Formula, Space group, Method, r2SCAN superconducting critical temperature from the anisotropic Eliashberg equations [K], experiment
scandium digermanide, Cmcm, anisotropic Eliashberg theory in r2SCAN, 1.3, superconducting temperature = 1.3 K
Ca2AgAl3, R-3m, anisotropic Eliashberg theory in r2SCAN, 0.3, -
YMgRh4, F-43m, anisotropic Eliashberg theory in r2SCAN, 1.6, -
LaRu2Al2B, P4/mmm, anisotropic Eliashberg theory in r2SCAN, 0.0, -
Rb2Au3Te3, P-62m, anisotropic Eliashberg theory in r2SCAN, 0.0, -
Cs2AgPbBr2Cl4, I4/mmm, anisotropic Eliashberg theory in r2SCAN, 0.2, -
Zr5Pb3S, P63/mcm, anisotropic Eliashberg theory in r2SCAN, 0.0, -
ordered ScSe0.75S0.25, R-3m, anisotropic Eliashberg theory in r2SCAN, 3.4, -
Mg2IrH3, Fmmm, anisotropic Eliashberg theory in r2SCAN, 0.0, -
ReZn, P-6m2, anisotropic Eliashberg theory in r2SCAN, 6.7, -
LiZrRuSn, F-43m, anisotropic Eliashberg theory in r2SCAN, 10.5, -
ordered Ba0.5Sr0.25Ca0.25, Fm-3m, anisotropic Eliashberg theory in r2SCAN, 0.1, -
LiPdH, I41md, anisotropic Eliashberg theory in r2SCAN, 3.0, -
LiTi2Rh4In, P4/mmm, anisotropic Eliashberg theory in r2SCAN, 0.0, -
cubic Laves phase LaAl2, Fd-3m, anisotropic Eliashberg theory in r2SCAN, 3.2, superconducting temperature = 3.23 K
NaScRhH6, F-43m, anisotropic Eliashberg theory in r2SCAN, 2.1, -